Simulation summary

1. Nb5Si3 (space group P6_3/mcm, No. 193), at 6 GPa: DFT-PBE V/N 15.8 A^3/atom; vs measured: Nb5Si3 (I4/mcm) at ambient pressure: volume = 16.03 Å³/atom (diffraction)
2. CeCdCuO4 (space group I4mm, No. 107): DFT (r2SCAN) V/N 12.5 A^3/atom
3. ZrWSi (space group Ima2, No. 46): DFT-PBEsol V/N 16.3 A^3/atom
4. FeCo2Si6 (space group P-3m1), +2% uniaxial strain along [0001]: DFT-PBEsol V/N 12.7 A^3/atom
5. ZnGeSi2P4 (space group I-4, No. 82): DFT-PBE V/N 20.1 A^3/atom
6. HfSnS4 (space group Cm, No. 8): DFT-PBEsol V/N 25.2 A^3/atom
7. CaCdMo2O8 (space group I-4, No. 82), -0.5% biaxial strain in the (100) plane: DFT-PBEsol V/N 12.4 A^3/atom
8. ordered GaP0.5As0.5 (space group Cm, No. 8): DFT-PBE V/N 22.2 A^3/atom
9. Y3ScIn4Al4N12 (space group P3m1, No. 156): PET-MAD-S 1.6 (machine-learned potential) V/N 11.5 A^3/atom
10. γ-InSe (space group R3m): PBE+D3(BJ) V/N 29.3 A^3/atom
11. beta-Si3N4 (space group P6_3/m, No. 176), +1.6% biaxial strain in the (0001) plane: DFT-PBEsol V/N 10.7 A^3/atom; vs measured: unstrained Si3N4 (P63/m): volume = 10.39 Å³/atom (150 K, diffraction)
12. Hf2IrNi (space group P4/mmm, No. 123): DFT-PBEsol V/N 16.2 A^3/atom